C6H12AgN2O8 [P-1] was studied in rVV10, where its V/N equals 9 Å³ per atom.
Ba3NiN2O [P4/mmm] was studied in r²SCAN, where its maximum local spin moment equals 1.026 μ_B.
Within HSE06, wurtz-kesterite Ag2ZnSiS4 (at 3 GPa) is found to have a longest center-to-vertex distance in the Zn coordination polyhedron of 2.341 Å and a relative volume variation of -4.241 %.
Within mBEEF, B2 PdCu (remark: doubtful: it includes the strain energy of another functional's geometry) is found to have an E_form of -0.1 eV per atom. As measured, it has a formation enthalpy of -25.3 kJ/mol, or -0.131 eV/atom.
W2GaC [P63/mmc] was studied in PET-OMAD-S (machine-learned potential), where its single-crystal elastic constant C44 equals 122.8 GPa, its polycrystalline Poisson's ratio ν (Hill average) equals 0.329, its longitudinal wave speed cL in a polycrystal equals 4.657 km s⁻¹, its polycrystalline transverse sound velocity equals 2.352 km s⁻¹ and its Debye temperature ΘD from the average sound velocity equals 332.1 K.
Within PBEsol, LiNi5 [R32] (spins ferromagnetic) is found to have an E_form of 0.0 eV per atom.
PtCu3 [Pmm2] was studied in LDA, where its computed bandgap energy equals 0.0 eV. Experimentally, PtCu3 (disordered fcc (A1), Fm-3m) has a band gap of 0 eV (metallic, no gap).
Within LDA, C6F4S4 [P21/c] is found to have a hole effective mass mh* harmonically averaged over directions of 2.014 mₑ.
Within PBEsol, Sc9Al3N2 [P-3m1] (-1.5% biaxial strain in the (0001) plane) is found to have a density of states within about 0.4 eV of the Fermi energy of 0.735 states/eV per atom, an elastic strain energy of 5.897 meV/atom and a mean biaxial stress (tension positive) of -3.506 GPa.
Within HSE06, Ba2HfOS3 [Immm] (+1% biaxial strain in the (001) plane, other dimensions held) is found to have a computed bandgap energy of 2.7 eV.
Within r²SCAN, Sc5HfN5 [C2/m] (at 9 GPa) is found to have a longest center-to-vertex distance in the Hf coordination polyhedron of 2.219 Å and a relative volume variation of -4.206 %.
Gd3TiO [P-4m2] was studied in PBEsol+DMFT, where its largest screened d-shell local moment in the paramagnetic phase equals 0.605 μ_B, its maximum short-time (τ = 0) d-shell moment equals 1.754 μ_B and its mass enhancement factor equals 1.306.